First-principles data

| compound | symmetry | system | experiment | functional | remark | result |
|---|---|---|---|---|---|---|
| Ti3MoAl2 | P-3m1 | neutral Mo-on-Al antisite, 54-atom cell, from the pure elements | - | r²SCAN+SOC | - | formation energy 0.5 eV |
| KNaPdSe2 | Cmc21 | (110) surface, 7.1 Å film | - | HSE06 hybrid DFT | - | calculated smallest direct gap 1.232 eV |
| Co2 In1 Ti2 | No. 127 | - | - | HISS | - | calculated band gap 0.0 eV |
| Ag2 Hg1 Se3 Si1 Te1(010) surface | No. 8 | film 8.3 angstroms in thickness | - | vdW-DF2 | - | ionization energy 5.8 eV |
| Ca1 Nb2 Ru3 | No. 123 | manganese substituting for ruthenium (14-fold site), 1 out of 12 | - | DFT (PBEsol) | - | density of states within about 0.4 eV of the Fermi level 0.541 states/eV per atom |
| Co2 Pd1 Pt1 Si2 | No. 99 | iron substituting for cobalt, 25% Fe substitution | - | OFR2 | - | density of states within about 0.4 eV of the Fermi level 0.580 states/eV per atom; spin polarisation near the Fermi level -49.36 %; net spin moment of the cell 3.72 μB; largest spin moment on one atom 2.400 μB |
| As5 Cu6 Sr2 | No. 139 | neutral strontium self-interstitial, 26-atom supercell, referenced to the pure elements | - | OFR2 | doubtful: it includes the strain energy of another functional's geometry | formation energy 1.5 eV |
| Al1 Ba2 In5 Mn2 | No. 139 | - | - | DFT (PBEsol) | not the ground state | energy of mixing from BaMnAl3 and BaMnIn3 in the Pm-3m structure 21.32 meV/atom; Poisson's ratio (Hill average) 0.240; longitudinal speed of sound in a polycrystal 3.971 km/s; transverse speed of sound in a polycrystal 2.323 km/s; elastic Debye temperature 261.2 K |
| double perovskite Ba2YSbO6 | - | lutetium substituting for yttrium, 1 out of 4 | - | HSE06 hybrid DFT | - | calculated widest gap near the Fermi level 5.729 eV; calculated gap between filled and empty levels 5.729 eV |
| Bi4 Se1 Y5 | No. 87 | - | - | SevenNet-l3i5 (machine-learned potential) | - | bulk modulus 50 GPa |
| Y2Ge3N4O3 | - | (100) film, about 8 Å thick (on the ordered crystal's own axes) | - | HSE06 hybrid DFT | - | calculated band gap 1.9 eV |
| Ga1 Mo4 Se8 | No. 119 | tellurium substituting for selenium (3-fold site), 1 out of 16 | - | BEEF-vdW | doubtful: the cells may differ in a second way, such as a distortion that only some of them made, so their differences needn't come from the stated change | density of states within about 0.4 eV of the Fermi level 0.397 states/eV per atom; spin polarisation near the Fermi level -11.72 %; net spin moment of the cell 1.938 μB; largest spin moment on one atom 0.232 μB |
| ScAuSn | - | (10-10) film, about 8 Å thick (on the ordered crystal's own axes) | - | DFT (PBEsol) | - | work function 4.6 eV |
| C1 F1 Sr1(010) surface | No. 12 | film 4.1 angstroms in thickness | - | HSEsol | - | electron affinity 1.1 eV |
| Ag2 Sr1 Te2(001) surface | No. 15 | film 13.5 angstroms in thickness | - | DFT-LDA | - | electron affinity 3.8 eV |
| Ir2 Si2 U1 | No. 139 | - | Ir2 Si2 U1 (P4/nmm): ordered moment 0.1 μB (for U, neutron diffraction) | r2SCAN meta-GGA | - | density of states within about 0.4 eV of the Fermi level 0.411 states/eV per atom; largest spin moment on one atom 2.257 μB |